1T-TiSe2 (P-3m1) / LDA / density of states within about 0.2 eV of the Fermi energy: 0.328 states/eV per atom / mean Fermi speed: 4.251 10⁵ m/s
alpha-cobalt, (10-10)-oriented surface, film 10.8 angstroms in thickness / SevenNet-l3i5 (machine-learned potential) / specific surface energy: 2.12 J/m2 [experimental value: Co (β (HCP), P63/mmc): mean surface energy 2.1 J/m²]
Pb3C2Ge (P3m1, #156), (11-20)-oriented surface, film 4.0 angstroms in thickness / PBE / computed band gap: 0.51 eV
calcium magnesium silicide (CaMgSi) (Pnma, #62), (010)-oriented surface, film 11.0 angstroms in thickness / PET-OMAD-S (machine-learned potential) / specific surface energy: 1.04 J/m2
rhombohedral bismuth (R-3m, #166), (11-20)-oriented surface, film 11.5 angstroms in thickness / optB88-vdW / WF: 4.24 eV [experimental value: Bi (α-As type, R-3m): work function 4.3 eV]
RhAl3 (P4/mmm), (110) surface, 10.1 Å film / PBEsol / density of states within about 0.2 eV of the Fermi energy: 0.604 states/eV per atom
SnGe4Si7 (P1) / PBE / computed largest E_g near the Fermi energy: 0.233 eV / computed ε(lowest unoccupied) − ε(highest occupied): 0.233 eV
C49 TiSi2 (Cmcm), (001) surface, 5.4 Å film / PBE / specific surface energy: 1.70 J/m2
HfZrCN (R3m, #160), W replacing Zr, 1 of 7 replaced / r2SCAN / ΔE_sub: 3.13 eV
GeSi2 (Cm), neutral Ge interstitial, 36-atom cell, Ge-rich / MACE-MPA-0 (machine-learned potential) / formation energy E_f: 2.59 eV
SnPbSTe (R3m), (11-20) surface, 6.6 Å film / LDA / specific surface energy: 0.52 J/m2
ilmenite-type magnesium metagermanate, (11-20)-oriented surface, film 9.8 angstroms in thickness / HSE06@PBE / computed smallest direct gap: 4.525 eV [experimental value: bulk MgGeO3 (Pbca): optical gap 5.68 eV (polycrystal, 295 K, diffuse reflectance)]
Cd4Hg4Te7Se (P3m1, #156) / PBEsol / E_form: -0.26 eV atom⁻¹
MgZn2Cd2O5 (Cm) / SevenNet-l3i5 (machine-learned potential) / energy of mixing ΔE_mix (reference states: MgZn4O5 and MgCd4O5, both in space group Cm): 10.72 meV per atom
In2AlAsN2 (Cm, #8) / PBE (remark: doubtful) / density of states within about 0.4 eV of the Fermi energy: 0.172 states/eV per atom
sodium tantalate (NaTaO3) (R-3, #148) / PW91 (remark: doubtful) / directionally averaged hole effective mass (harmonic mean): 2.461 m0
MnP-type nickel monosilicide (Pnma, #62), (100)-oriented surface, film 5.1 angstroms in thickness / PBE / WF: 4.87 eV [experimental value: NiSi (Pnma): work function 4.82 eV]
CoPtSi2 (Pmc21), (010) surface, 5.9 Å film / PET-OMat-S (machine-learned potential) / specific surface energy: 1.95 J/m2
TiPS3 (R-3), sheet, 3 layers / PBE+D3(BJ) / D(E_F): 0.508 states/eV per atom / DOS spin polarization near E_F: 21.93 %
InGaSeTe (Cm, #8) / HSE06@PBE / computed band gap: 0.84 eV
CoRu3Si8 (Pm-3m, #221) / MACE-MPA-0 (machine-learned potential) / E_form: -0.32 eV atom⁻¹
Mg5ZnO6 (C2/m, #12), (100)-oriented surface, film 6.3 angstroms in thickness / PBEsol / electron affinity (EA): 2.05 eV
CaCd3 (Pm-3m), neutral Cd vacancy, 32-atom cell / r2SCAN / density of states within about 0.4 eV of the Fermi energy: 0.488 states/eV per atom
ZrTaAlC (P-3m1) / PET-OMAD-S (machine-learned potential) / E_form: -0.63 eV atom⁻¹